First-principles data

compound & space group & system & expt. & method & remark & result \\
\hline
W4STe7 & Cm & - & - & rev-vdW-DF2 & - & calculated widest gap near the Fermi level 0.628 eV; calculated gap between filled and empty levels 0.628 eV \\
CuBC4N4 & P-43m & - & - & DFT-r2SCAN & - & calculated widest gap near the Fermi level 3.455 eV; calculated gap between filled and empty levels 3.455 eV \\
MgZn3Sn2O8 & Imm2 & - & - & DFT-r2SCAN & - & calculated widest gap near the Fermi level 1.837 eV; calculated gap between filled and empty levels 1.837 eV \\
Sr4CaO5 (strontium calcium oxide) & I4/m & Y atom occupying a Ca lattice site, on 1 of 4 sublattice sites & - & DFT-PBEsol & - & calculated widest gap near the Fermi level 3.220 eV; calculated gap between filled and empty levels 0.000 eV \\
MgHg2Zn2Te5 (magnesium mercury zinc telluride) & I-4m2 & - & - & DFT-HSE06 & - & calculated widest gap near the Fermi level 1.115 eV; calculated gap between filled and empty levels 1.115 eV \\
CaSiF6 & R-3 & neutral O interstitial, 32-atom supercell & - & DFT-PBEsol & - & calculated widest gap near the Fermi level 3.782 eV; calculated gap between filled and empty levels 3.782 eV \\
CdZn7SeTe7 & P1 & - & - & DFT-PBEsol & - & calculated widest gap near the Fermi level 0.876 eV; calculated gap between filled and empty levels 0.876 eV \\
Li6Ta6O17N & P1 & - & - & PBE0 & doubtful & calculated widest gap near the Fermi level 3.188 eV \\
Hf2Sn2S5Se3 & Pm & - & - & r2SCAN0 & - & calculated widest gap near the Fermi level 2.230 eV; calculated gap between filled and empty levels 2.230 eV \\
Gd3CoAlS7 (gadolinium cobalt aluminum sulfide) & P6_3 & neutral Co antisite on the Gd site, 24-atom supercell & - & HISS & - & calculated widest gap near the Fermi level 2.097 eV; calculated gap between filled and empty levels 2.097 eV; net spin moment of the cell 37 μB; largest spin moment on one atom 7.028 μB \\
Engel's salt (KMgH9C2O10) & - & neutral vacancy on the H sublattice (site 1 of 5), 46-atom supercell & - & DFT (LDA) & - & calculated widest gap near the Fermi level 4.261 eV; calculated gap between filled and empty levels 0.625 eV \\
Sn6SiO8 & F-43m & - & - & HISS & - & calculated widest gap near the Fermi level 2.490 eV; calculated gap between filled and empty levels 2.490 eV \\
cristobalite-type GeO2 & P4_12_12 & Ag atom occupying a Ge lattice site, on 1 of 8 sublattice sites & undoped GeO2 (rutile, P42/mnm): band gap = 4.68 eV (10 K, optical absorption) & LDA+U & - & calculated widest gap near the Fermi level 1.614 eV; calculated gap between filled and empty levels 0.000 eV \\
SnGe4SiN8 & I-4 & Al substituting for Ge, 1 in 8 & - & r2SCAN0 & doubtful & calculated widest gap near the Fermi level 2.437 eV \\
SrV3O7 (strontium vanadium oxide) & Pmmn & - & - & DD-r2SCANH & - & calculated widest gap near the Fermi level 4.168 eV; calculated gap between filled and empty levels 4.168 eV; largest spin moment on one atom 1.046 μB \\
CsICl6 & R-3m & neutral vacancy on the Cs sublattice, 32-atom supercell & - & DFT-PBEsol & - & calculated widest gap near the Fermi level 2.179 eV; calculated gap between filled and empty levels 0.000 eV \\
Sr3Al2Hf3O12 & R3 & neutral O vacancy (site 1 of 4), 40-atom cell & - & DFT-HSE06 & doubtful & calculated widest gap near the Fermi level 2.727 eV \\
Zn6S5Se & Cm & - & - & DFT-r2SCAN & - & calculated widest gap near the Fermi level 2.174 eV; calculated gap between filled and empty levels 2.174 eV \\
KMnF4 (potassium manganese fluoride) & P2_1/c & neutral O interstitial, 24-atom supercell & - & DFT-HSE06 & - & calculated widest gap near the Fermi level 3.532 eV; calculated gap between filled and empty levels 3.532 eV; net spin moment of the cell 16 μB; largest spin moment on one atom 3.786 μB \\
Sr2H3B5O11 & C2 & - & - & HSEsol & - & calculated widest gap near the Fermi level 7.188 eV; calculated gap between filled and empty levels 7.188 eV \\
Na2TlNbO4 (sodium thallium niobium oxide) & I-42m & - & - & TM & - & calculated widest gap near the Fermi level 3.338 eV; calculated gap between filled and empty levels 3.338 eV \\
RbK2H2F & I4/mmm & - & - & MN12-SX & - & calculated widest gap near the Fermi level 4.155 eV; calculated gap between filled and empty levels 4.155 eV \\
La2PoH4 & R-3m & neutral vacancy on the La sublattice, 49-atom supercell & - & DFT-HSE06 & - & calculated widest gap near the Fermi level 1.539 eV; calculated gap between filled and empty levels 0.000 eV \\
Ga8P3As5 & Cm & neutral P antisite on the As site (site 2 of 5), 32-atom supercell & - & DFT-PBEsol & - & calculated widest gap near the Fermi level 0.915 eV; calculated gap between filled and empty levels 0.915 eV \\